DFT results

| compound | symmetry | system | method | remark | result | measured |
|---|---|---|---|---|---|---|
| W3TaS8 | Pmm2 | pressurized to 4 GPa | r2SCAN+D3(BJ) | - | largest S–ligand distance in the first coordination shell 2.434 Å; volumetric change -6.020 % | - |
| VCrO3 | R32 | +1% equibiaxial strain in (0001) | PBE | - | largest single-site spin moment (m_max) 2.619 μ_B; strain energy 1.173 meV per atom; mean biaxial stress (tension positive) 2.183 GPa | - |
| NbTaC | P2/m | - | PET-OMat-S (machine-learned potential) | without LO-TO splitting | highest Γ-point phonon frequency 662 cm-1 | - |
| Cd5Se4Te | I-4m2 | - | PBEsol | - | elastic-constant Debye temperature TD 175.8 K | - |
| ZnHgMgS3 | P3m1 | - | PBEsol | doubtful | direction-averaged optical dielectric constant 6.603; orientationally averaged refractive index in the long-wavelength limit 2.570 | - |
| BiSbTe3 | Cc | - | PBE | - | minimum first-shell distance around Bi 3.010 Å; largest Bi–ligand distance in the first coordination shell 3.784 Å | - |
| AsCl3 | P212121 | ε_[001] = -3%, uniaxial | r2SCAN+D3(BJ) | - | mean atomic volume 27.3 Å^3/atom | - |
| Ba2AlTaO6 | P4/mmm | - | MACE-MPA-0 (machine-learned potential) | - | elastic constant C44 115.6 GPa; isotropic Poisson ratio (VRH) 0.233; polycrystalline longitudinal elastic wave velocity vl 6.208 km s⁻¹; S-wave velocity of the polycrystalline material 3.666 km s⁻¹; elastic-constant Debye temperature TD 509.2 K | - |
| elpasolite InNaCs2Cl6 | - | - | PBE | without LO-TO splitting | highest Γ-point phonon frequency 268 cm-1 | highest zone-centre phonon = 292 cm⁻¹ (powder, Raman spectroscopy) |
| HgGeSb2 | R3m | +1.6% uniaxial deformation along [0001], cell otherwise fixed | r2SCAN+SOC | - | average DOS within approximately ±0.2 eV of the Fermi level 0.281 states/eV per atom | - |
| HfNBr | - | two-dimensional crystal | PBEsol | - | electron affinity 4.15 eV | - |
| NbTi2N3 | Immm | - | PBE | - | lattice constant a 3.041 Å; unit-cell edge length b 4.311 Å; cell parameter along the c axis 9.161 Å; crystallographic density Dx 6.378 g/cm³; average distance from each atom to its closest neighbor 2.128 Å | - |
| fluorite-type In2Pt | - | +1% equibiaxial strain in (001) | PBEsol | - | average DOS within approximately ±0.2 eV of the Fermi level 0.384 states/eV per atom; Fermi velocity averaged over the Fermi surface 11.25 10⁵ m/s; strain energy 1.748 meV per atom; mean biaxial stress (tension positive) 1.282 GPa | - |
| GeSiCSn | Pmm2 | pressurized to 12 GPa | SCAN | - | average DOS within approximately ±0.2 eV of the Fermi level 0.224 states/eV per atom; Fermi velocity averaged over the Fermi surface 9.326 10⁵ m/s | - |
| AgAuCsCl3 | Ama2 | +2.4% equibiaxial strain in (001) | MACE-MPA-0 (machine-learned potential) | - | strain energy 1.900 meV per atom; mean biaxial stress (tension positive) 0.346 GPa | - |
| Ni2RuSi6 | P-3m1 | - | PBE | - | mean atomic volume 14.1 Å^3/atom | - |
| CdMgS2 | P3m1 | lattice parameters set to MgCdSe2 values | PBEsol | without LO-TO splitting | highest Γ-point phonon frequency 332 cm-1 | - |
| GeHf2O6 | C2 | - | PBE | doubtful | hole effective mass (harmonic mean over directions) 3.284 m₀ | - |
| H4CoO2BrCl | Cm | ↑↓↑↓ spin stacking of (001) planes | HSE06 | - | net spin moment 0.00 Bohr magnetons per atom | - |
| TiGeO4 | F-43m | on the lattice of SiGeO4 | LAK | - | computed minimum direct energy gap 5.417 eV | - |
| LuRbAsI | R3m | - | PBE+D3(BJ) | - | elastic constant C13 17.54 GPa; elastic constant C33 53.74 GPa; elastic constant C44 17.80 GPa; isotropic Poisson ratio (VRH) 0.258; polycrystalline longitudinal elastic wave velocity vl 3.082 km s⁻¹; S-wave velocity of the polycrystalline material 1.761 km s⁻¹ | - |
| C | Fd-3m | - | optB88-vdW | - | mean atomic volume 5.8 Å^3/atom | volume = 5.67 Å³/atom (diffraction) |
| Ga7Cs | R-3m | ε_[0001] = +1%, uniaxial | LDA | - | mean atomic volume 22.1 Å^3/atom | unstrained Ga7Cs (R-3m): volume = 22.97 Å³/atom (diffraction) |
| ZnGeN2 | R3m | - | PET-MAD-S 1.6+D3(BJ) (machine-learned potential) | - | mean atomic volume 11.4 Å^3/atom | ZnGeN2 (Pna21): volume = 11.40 Å³/atom (diffraction) |
| Os2TaMgC4 | P4mm | - | PBE | - | ΔHf 0.49 eV/atom | - |
| AlGaP2 | P-4m2 | - | PBEsol | without LO-TO splitting | highest Γ-point phonon frequency 434 cm-1 | - |
| 3C-GeC | - | +2% equibiaxial strain in (001) | PBE | - | mean atomic volume 12.5 Å^3/atom | - |
| MoZrN2 | R-3m | (0001) biaxial strain, ε∥ = +1.5%, ε⊥ = 0 | PBEsol | - | average DOS within approximately ±0.2 eV of the Fermi level 0.568 states/eV per atom; strain energy 9.747 meV per atom; mean biaxial stress (tension positive) 9.528 GPa | - |
| SnHfO4 | Cmmm | ε_[100] = +2%, uniaxial | HSE06@PBE | - | computed band gap 3.77 eV | - |
| BiMnO3 | R3m | - | PBEsol | - | net spin moment 0.80 Bohr magnetons per atom | BiMnO3 (phase not stated): saturation moment per atom = 0.72 μB (bulk, low temperature, per perovskite unit cell) |
| CoFeC2O6 | R-3 | -2.4% equibiaxial strain in (0001) | LDA | - | mean atomic volume 8.6 Å^3/atom | - |
| Mo2N | I41/amd | +1.5% uniaxial strain along [100] | PBEsol | - | mean atomic volume 11.8 Å^3/atom | unstrained Mo2N (I41/amd): volume = 11.76 Å³/atom (diffraction) |